Simulation summary

NbAs (I4_1md, tetragonal) by PET-OMAD-S (machine-learned potential) -> bulk modulus K 155 GPa [expt.: bulk modulus = 180 GPa (tetragonal, high-pressure XRD)]
LuFClI (R3m) by SG4 -> average high-frequency dielectric constant 4.189, mean long-wavelength refractive index 2.047, birefringence n∥ − n⊥ relative to the optic axis -0.188
TiMnAu4 (Cmmm, orthorhombic) by MACE-MPA-0 (machine-learned potential) -> ω_max(Γ) of the simulation cell 229.8 cm-1, MnAu2–TiAu2 mixing energy (I4/mmm endmembers as reference) -15.36 meV atom⁻¹
Ni2AgSb (Fm-3m), on the lattice of Ni2CuSb by PBEsol+DMFT -> largest long-lived d-shell local moment in the paramagnetic state 0.043 μB, max. instantaneous d moment 0.900 μB, quasiparticle mass renormalisation 1.216
rhombohedral BaTiO3 (R3m, rhombohedral) by DFT (PBEsol) (remark: without LO-TO splitting) -> highest-frequency Γ mode without LO–TO splitting 517 cm-1 [expt.: highest zone-centre phonon = 522 cm⁻¹ (single crystal, Raman scattering)]
B5N3PAs (Imm2, orthorhombic), +2.25% [001]/[100] shear strain by PET-OMAD-S (machine-learned potential) -> elastic strain energy 2.827 meV atom⁻¹, tangential stress 4.920 GPa
Ti2MoCu (Fm-3m, cubic) by DFT (r2SCAN) -> volume 14.9 Å3/atom
Cd2B (P-3m1, trigonal) by DFT-LDA -> min. optical phonon freq. at Γ (imag. as negative) 28.82 cm-1
Ti2Zr3S4Se6 (P3m1, trigonal) by r2SCAN+rVV10 -> volume 23.1 Å3/atom
Mg2Cd5STe6 (R3m, rhombohedral), +1.2% (0001) biaxial strain by hybrid DFT (HSE06) -> theoretical minimum direct band gap 1.312 eV, elastic strain energy 2.141 meV atom⁻¹, mean in-plane stress σ∥ (positive = tensile) 0.849 GPa
YAu2AgGa2 (P-3m1, trigonal) by DFT (r2SCAN) -> a-axis lattice constant 4.458 Å, unit-cell parameter c 6.634 Å, density 10.62 g/cm3, mean NN distance 2.728 Å
ZrTe2S6 (C2/m, monoclinic), -1% (001) biaxial strain by PET-OMat-S+D3(BJ) (machine-learned potential) -> volume 23.3 Å3/atom
Ca4BiTe2I (I4/mmm, tetragonal) by DFT-LDA -> min. optical phonon freq. at Γ (imag. as negative) 51.48 cm-1
La2Ag3AuSi4 (C222, orthorhombic), under 1.5 GPa pressure by HSE12 -> theoretical energy gap 0.00 eV
CaMgSe2 (P4/mmm) by DFT (r2SCAN) -> formation energy per atom -1.82 eV atom⁻¹
Nb2IrZn (P4/mmm) by DFT (PBEsol) -> volume 15.6 Å3/atom